Calculated properties

According to GW (G0W0@PBE), tetragonal perovskite PbTiO$_{3}$ (+2% equibiaxial strain in (001)) has a computed band gap of 3.13 eV.
At the PBE level, SnO$_{2}$ (P3$_{2}$21) (under 8 GPa) shows a lattice constant a of 4.886 Å, a lattice constant c of 5.804 Å, a density of 6.256 g/cm³, a mean distance to the nearest neighbour of 1.962 Å, a shortest distance from O to its first shell of neighbours of 1.962 Å and a longest distance from O to its first shell of neighbours of 1.991 Å. Experimentally, SnO2 (tetragonal, P42/mnm) at ambient pressure has a density of 6.9 g/cm³.
At the r2SCAN level, β-TaNO (P2$_{1}$/c) (-3.6% [001] uniaxial strain) shows a longest distance from Ta to its first shell of neighbours of 2.147 Å and a mean transverse strain of 0.854 %.
At the vdW-DF-cx level, Al$_{2}$AsSb (P$\bar{4}$m2) shows a lowest optical phonon at the zone centre (negative if imaginary) of 75.40 cm⁻¹.
At the PBE+U level, Li3Fe3TiO8 (R-3m) shows a largest spin moment on one atom of 4.280 μB.
According to PBEsol, Mg$_{14}$AlGa (Amm2) has a volume of 21.5 Å³ per atom.
At the r2SCAN level, jacutingaite (Pt$_{2}$HgSe$_{3}$) shows an energy of formation of -0.43 eV per atom.
At the PBEsol level, a sheet of Ge$_{2}$SSe shows an electron affinity of 3.37 eV.
According to AM05, GaAl2Sb3 (Imm2) (+1% uniaxial strain along [010]) has a mean electron mass of 0.05 electron masses.
At the PBEsol level, Cu$_{5}$S$_{4}$Se (R3m) shows a density of 5.004 g/cm³, a mean distance to the nearest neighbour of 2.227 Å, a lattice constant a of 3.620 Å, a lattice constant c of 46.05 Å and a mean distance from the Cu site to its 4 nearest neighbours of 2.248 Å.
At the MACE-MPA-0 (machine-learned potential) level, Co$_{2}$NiSn (Fm$\bar{3}$m) shows a lowest optical phonon at the zone centre (negative if imaginary) of 136.0 cm⁻¹.
According to PBE, Ga6PSb5 (Cm) (remark: doubtful: it includes the strain energy of another functional's geometry) has an energy of formation of -0.17 eV per atom.
At the PBE level, ScAuGe (P6$_{3}$mc) (under 15 GPa) (remark: doubtful) shows a density of states within about 0.2 eV of the Fermi level of 0.200 states/eV per atom.
At the PET-OMat-S (machine-learned potential) level, orthorhombic TbNi4Si (Cmmm, orthorhombic) (-0.5% biaxial strain in the (001) plane) shows an energy relative to the unstrained cell of 0.528 meV/atom and a mean in-plane stress, positive in tension of -1.289 GPa.
According to PBEsol, YNbO$_{4}$ (P$\bar{4}$m2) (under 12 GPa) has a volume of 10.6 Å³ per atom. In experiments on YNbO4 (C2/c) at ambient pressure, the volume is 12.36 Å³/atom (diffraction).
At the PET-OMat-S+D3(BJ) (machine-learned potential) level, Sc$_{3}$GaN$_{4}$ (R$\bar{3}$m) (+0.75% [11$\bar{2}$0] uniaxial strain) shows a volume of 10.9 Å³ per atom.